DFT results

We ran r2SCAN+rVV10 on the (001) surface of MnFe2Co2 in Immm (18.4 Å film) (remark: doubtful: it includes the strain energy of another functional's geometry) and found that its surface energy is 2.96 J/m².

We ran r2SCAN+rVV10 on a 2D slab of 3R-MoSSe (N = 3 layers) (remark: doubtful) and found that its ionization energy is 5.95 eV.

We ran PBE on a LiNbO3-type MgO3Si(11-20) slab (film thickness 9.8 Å) and found that its ionization energy is 6.49 eV.

When a 2D slab of S3TeW2 in Pmc21 (1-layer) is calculated with vdW-DF-C09 (remark: doubtful), the E_vac − E_CBM is 3.41 eV.

When a neutral Fe-on-Ni antisite (site 2 of 2) in FeCoNi2B4 in Pm (32-atom cell) is calculated with LDA (remark: doubtful: the average over energy may be far from the value at the Fermi level itself, and can even change the other way), the DOS within ~0.4 eV of EF is 0.390 states/eV per atom.

We ran HSE06@PBE on an O3PdSr2(001) slab in Immm (film thickness 19.1 Å) and found that its calculated VBM–CBM gap is 1.95 eV.

When a 2D slab of FeSe in P4/nmm (N = 2 layers) is calculated with RPBE (remark: doubtful), the DOS within ~0.2 eV of EF is 0.742 states/eV per atom.

When the (110) surface of CoNiAl2 in P4/mmm (4.0 Å film) is calculated with LDA, the DOS within ~0.2 eV of EF is 0.846 states/eV per atom.

When a neutral Zn vacancy in ZnAl2Se4 in I-4 (35-atom cell) is calculated with PBE, the average outward displacement of the defect's nearest neighbors is -0.086 angstrom and the maximum atomic displacement in the host lattice is 0.102 angstrom.

We ran r2SCAN on L12 TiPt3 in Pm-3m and found that its calculated VBM–CBM gap is 0.00 eV.

We ran LDA on WMoN2 in P63/mmc and found that its DOS within ~0.4 eV of EF is 0.401 states/eV per atom.

We ran SCAN on GaP and found that its cell volume per atom is 20.5 A^3/atom. Experimentally, it has a volume of 20.24 Å³/atom (diffraction).

We ran LDA on MgS2 in R-3m and found that its calculated VBM–CBM gap is 0.81 eV.

When NiAs-type PtSn in P63/mmc is calculated with r2SCAN, the cell volume per atom is 20.3 A^3/atom. As measured, it has a volume of 19.78 Å³/atom (diffraction).

When Al2SSe in P63mc is calculated with optB88-vdW, the conduction-band effective mass is 0.49 m_e.

We ran PBEsol on a neutral O interstitial in Ba2ZrTiO6 in Pmm2 (40-atom cell) and found that its maximum atomic displacement in the host lattice is 0.683 angstrom.

When a substitutional Mn impurity at the Sc site (site 1 of 2) in O6PbSc2Sn in R3 (1/6 substitution) is calculated with PBEsol, the substitution energy E_sub is 5.57 eV.

When the (11-20) surface of InAlPAs in R3m (6.1 Å film) is calculated with PBEsol, the surface energy is 0.78 J/m².

We ran LAK on an Al2AsBi(11-20) slab in P3m1 (film thickness 6.4 Å) and found that its calculated minimum direct band gap is 0.763 eV.

When In2N4ScY in Pmm2 is calculated with PET-OMat-S (machine-learned potential), the cell volume per atom is 13.1 A^3/atom.

We ran optB88-vdW on a Ga3Pt2(0001) slab in P-3m1 (film thickness 5.2 Å) and found that its vacuum work function is 4.70 eV.

We ran revPBE on an O3SiZn(100) slab in C2/m (film thickness 5.0 Å) and found that its ionization energy is 6.30 eV.

When a FeRu(001) slab in Fd-3m (film thickness 7.3 Å) is calculated with optB88-vdW (remark: not the ground state), the vacuum work function is 4.51 eV.

When a neutral vacancy on the Ag sublattice (next to 6 Ag, 4 Au and 2 Pd) in Ag2AuPd in Pmm2 (supercell of 32 atoms) is calculated with PBEsol, the average outward displacement of the defect's nearest neighbors is -0.038 angstrom and the maximum atomic displacement in the host lattice is 0.074 angstrom.

When a substitutional Cu impurity at the Zn site in a sheet of Ga2S4Zn (1/4 substitution) is calculated with PBEsol, the cell length a is 3.638 angstrom, the out-of-plane distance between the outermost atoms is 8.973 angstrom, the average distance from the dopant site to its 6 nearest neighbors is 2.411 angstrom and the per-atom area change ΔA/A0 is -0.916 %.

We ran PBE+D3(BJ) on In4Sb3As in P-43m and found that its ΔHf is -0.08 eV/atom.

We ran PBE on CsRb3Pd2Bi2As2 in Amm2 and found that its Rb–neighbour distance averaged over the 2 closest atoms is 3.506 angstrom.

We ran PBEsol on BaFe2PAs in I4mm and found that its cell length a is 3.832 angstrom, its lattice parameter c is 12.31 angstrom, its ρ_calc is 6.519 g cm⁻³, its mean distance to the closest neighbouring atom is 2.428 angstrom and its minimum distance between any two atoms is 2.172 angstrom.

When a CoGeNiSi(010) slab in Pmc21 (film thickness 5.9 Å) is calculated with PBE, the vacuum work function is 4.29 eV.

We ran SevenNet-l3i5 (machine-learned potential) on a neutral vacancy on the Al sublattice in AlGaN2 in P3m1 (36-atom cell, chemical potentials of the pure elements) and found that its defect formation energy is 9.39 eV.

We ran PBE on La substituting for Sr in SrB4S7 in Pmn21 (1 in 4) (remark: doubtful: it includes the strain energy of another functional's geometry) and found that its substitution energy E_sub is 0.95 eV.

We ran PBEsol on an AlAsGaSb(11-20) slab in P3m1 (film thickness 6.3 Å) and found that its ionization energy is 5.10 eV.